Q: What does DFT-PBEsol give for a thin film exposing the (11-20) face of HfSn (t ≈ 8 Å, outermost Hf atoms replaced with Be)?
A: The work function is 4.15 eV.

Q: What does PBE+D3(BJ) give for a 2D sheet of VCl₃ (vanadium(III) chloride) (space group R-3, rhombohedral) (1 layer thick)?
A: The mean distance to the nearest neighbour is 2.374 Å, the height between the outermost atoms is 2.743 Å and the lattice constant a is 5.936 Å.

Q: What does DFT-PBEsol give for GaAl₂P₂As (space group Imm2, orthorhombic) (remark: doubtful: it includes the strain energy of another functional's geometry)?
A: The formation energy is -0.47 eV per atom.

Q: What does MACE-MPA-0 (machine-learned potential) give for the (100) CaFe₂PAs surface (space group I4mm, tetragonal) (5.7-Å-thick slab)?
A: The surface energy is 1.57 J/m².

Q: What does DFT (LDA) give for a sheet of 3R-MoSSe (space group R3m) (2 layers)?
A: The cleavage energy is 0.26 J/m².

Task: estimate the DFT (LDA) result for the (100) ordered MgSn₀.₅Si₀.₅N₂ surface (space group I-4, tetragonal) (9.5-Å-thick slab).
Answer: work function 5.69 eV

Task: estimate the DFT-PBE result for Sn(As) (next to 4 Al) in ordered In₀.₂Ga₀.₄Al₀.₄As (space group R3m, rhombohedral) (1 out of 20).
Answer: calculated gap between filled and empty levels 0.000 eV

Task: estimate the GFN1-xTB (tight binding) result for P substituting for S in TiPtS2Se2 (space group P-3m1) (1 in 8) (remark: doubtful: it relaxed to a cell whose proportions differ from the given one's by over 8%).
Answer: density of states within about 0.4 eV of the Fermi level 0.974 states/eV per atom

Task: estimate the DFT-r2SCAN result for TiSe (titanium monoselenide) (space group P6₃/mmc, hexagonal).
Answer: density of states within about 0.2 eV of the Fermi level 0.540 states/eV per atom

Task: estimate the PBE+D3(BJ) result for a 2D sheet of PdTa₂S₅Se (space group Cm, monoclinic) (2L) (remark: doubtful).
Answer: work function 5.43 eV

Q: What does DFT-r2SCAN give for the (11-20) surface of PdAu (space group R-3m) (5.6 Å film)?
A: The work function is 5.15 eV.

Q: What does DFT-PBE give for sinoite (disilicon dinitride oxide)?
A: The lattice constant a is 8.963 Å, the lattice constant b is 5.549 Å, the lattice constant c is 4.897 Å, the density is 2.732 g/cm³, the mean distance to the nearest neighbour is 1.677 Å and the shortest distance between two atoms is 1.639 Å.
In experiments on Si2N2O (Cmc21), a = 8.871, b = 5.491, c = 4.85 Å (diffraction, on the paper's own axes) and the density is 2.8 g/cm³ (theoretical (fully dense) density).

Q: What does DFT-HSE06 give for a 2D sheet of Ti₂VSnS₄Se₄?
A: The magnetic moment is 0.08 μB per atom.

Task: estimate the DFT-HSE06 result for the (110) zinc-blende Si₀.₅Ge₀.₅ surface (H-terminated 9.9 Å slab).
Answer: calculated band gap 1.82 eV
When Si0.5Ge0.5 (alloy, amorphous) is measured, the optical gap is 1.43 eV (film, hydrogenated a-Si,Ge:H, about 50 at.% Ge, magnetron sputtered, Tauc plot).

Q: What does DFT (LDA) give for Ge(Ga) (next to 4 Bi) in InGa₂SbBi₂ (space group P3m1, trigonal) (1 out of 8)?
A: The density of states within about 0.4 eV of the Fermi level is 0.143 states/eV per atom.

Task: estimate the r2SCAN+D4 result for Sb₂SSeTe (space group R3m, rhombohedral) (remark: doubtful: it includes the strain energy of another functional's geometry).
Answer: formation energy -0.19 eV per atom

Task: estimate the DFT-PBEsol result for the (010) surface of AlBNP (space group Cm) (7.7 Å film).
Answer: ionization energy 4.53 eV

Task: estimate the revPBE result for the (0001) InGaO₃ surface (space group R-3, rhombohedral) (18.8-Å-thick slab).
Answer: ionization energy 6.00 eV

Q: What does DFT-r2SCAN give for a neutral N vacancy (site 4 of 5) in Zr2TaNb5N5 (space group Pmm2) (26-atom cell, from the pure elements)?
A: The formation energy is 3.01 eV.

Task: estimate the DFT-PBEsol result for ThPt2 (space group Fd-3m).
Answer: density of states within about 0.4 eV of the Fermi level 0.749 states/eV per atom

Task: estimate the DFT-PBEsol result for the (110) B2 nickel monoaluminide surface (14.2-Å-thick slab).
Answer: density of states within about 0.2 eV of the Fermi level 0.496 states/eV per atom

Task: estimate the PET-OMat-S (machine-learned potential) result for ordered AlAs₀.₂₅P₀.₇₅ (space group Cm, monoclinic).
Answer: formation energy -0.58 eV per atom

Q: What does revPBE give for neutral v(Li) in ilmenite-type LN (supercell of 40 atoms)?
A: The net spin moment of the cell is 1 μB and the largest spin moment on one atom is 0.077 μB.

Task: estimate the DFT-PBE result for the (11-20) beta-cuprous chloride surface (5.7-Å-thick slab).
Answer: surface energy -0.07 J/m²